According to DFT-LDA, Al5Ti (Cm, monoclinic) has a mean atomic volume of 15.6 A^3/atom.

According to r2SCAN+D4, AuF2 (Cmce) has a mean atomic volume of 15.1 A^3/atom.

According to TASK, Ag4Br3I (I-42m, tetragonal) has a hole effective mass (harmonic mean over directions) of 0.721 m_0.

According to HISS, TaTi2S5Se (P3m1, trigonal) (at 1.5 gigapascals) has an electronic density of states near the Fermi level (within about 0.2 eV) of 0.237 states/eV per atom.

At the hybrid DFT (HSE06) level, CaMgPb (P4/nmm) (at 2 GPa) (remark: without LO-TO splitting) shows an ω_max(Γ) of 270 cm⁻¹.

According to DFT (r2SCAN), Zn2Cu2Ca (I4/mmm, tetragonal) has a phonon-limited in-plane resistivity ρ_ab at 300 K of 9.343 μΩ-cm, a phonon-limited electrical resistivity ρ_c at 300 K of 14.34 μΩ-cm, a λ of 0.403 and an electron mean free path λ (300 K) of 10.17 nm.

According to DFT (PBEsol), Ga4InCuS8 (P-42m, tetragonal) (remark: doubtful) has a hole effective mass (harmonic mean over directions) of 1.269 m_0.

At the DFT (PBEsol) level, Al3ZnSc2 (R-3m, rhombohedral) ((0001) biaxial strain, ε = +1.5%) (remark: without LO-TO splitting) shows an ω_max(Γ) of 426 cm⁻¹.

At the PET-OMat-S (machine-learned potential) level, NiRu3Mo2 (P-6m2, hexagonal) (remark: without LO-TO splitting) shows an ω_max(Γ) of 237 cm⁻¹.

According to hybrid DFT (HSE06), Al7P3AsSb3 (R3m, rhombohedral) has a theoretical band gap E_g of 0.93 eV.

According to r2SCAN+D4, LiNaK2TeSe (I2_12_12_1, orthorhombic) has a direction-averaged optical dielectric constant of 3.794 and a n_∞ (orientational average) of 1.948.

As measured, SnMn3 (P63/mmc) has a volume of 15.77 Å³/atom (diffraction). At the DFT (r2SCAN) level, hexagonal SnMn3 (P6_3/mmc, hexagonal) shows a mean atomic volume of 16.5 A^3/atom.

At the MS-B86bl level, double perovskite WCa3O6 shows a theoretical lowest direct band-gap energy E_dir of 3.684 eV.

At the DFT (r2SCAN) level, Al3Ga2N4P (Imm2) shows a maximum zone-centre phonon frequency ω_max of the modelled cell of 749.5 cm⁻¹ and a ΔE_mix vs. Imm2 Al5N4P and Imm2 Ga5N4P of -9.169 meV per atom.

At the DFT (PBEsol) level, GaAgPt2 (P4/mmm, tetragonal) shows a mean atomic volume of 15.1 A^3/atom.

According to MACE-MPA-0 (machine-learned potential), AlGaO2 (Imm2) (remark: doubtful: it relaxed to a cell whose proportions differ from the given one's by over 8%) has a mean atomic volume of 13.2 A^3/atom.

According to DFT-LDA, InScCdO4 (Imma, orthorhombic) has a ΔE_mix vs. Fd-3m CdIn2O4 and Fd-3m CdSc2O4 of 28.30 meV per atom.

At the PET-OMAD-S (machine-learned potential) level, AlIn3N4 (R3m, rhombohedral) shows a mean phonon thermal conductivity κ_ph at a temperature of 300 K of 48.04 W/m-K, a lattice thermal conductivity κ_⊥ (normal to c) at 300 K of 54.28 W/m-K and a directionally averaged lattice thermal conductivity at 300 K without isotope scattering of 48.37 W/m-K.

According to DFT-LDA, AlRu2Mn (R-3m, rhombohedral) has a magnetic moment per atom of 0.00 μ_B/atom.

According to r2SCAN+SOC, Bi2Cd2NaK (P4mm, tetragonal) has a theoretical band gap E_g of 0.00 eV.

At the TM level, Ru2LaGeP (I4mm, tetragonal) shows an E_f of -0.94 eV/atom.

According to DFT (r2SCAN), Nb2MgO5 (Cmcm, orthorhombic) has a theoretical band gap E_g of 0.00 eV.

At the hybrid DFT (HSE06) level, Ni2PtCoFe2 (P4mm, tetragonal) (-2.4% biaxial strain parallel to (110), zero out-of-plane strain) (remark: doubtful: it relaxed to a cell whose proportions differ from the given one's by over 8%) shows a theoretical band gap E_g of 0.00 eV.

According to r2SCAN+D3(BJ), GaBrI2 (C2/m) has a minimum optical phonon frequency ω_min at the Γ point (imaginary modes negative) of 23.52 cm⁻¹.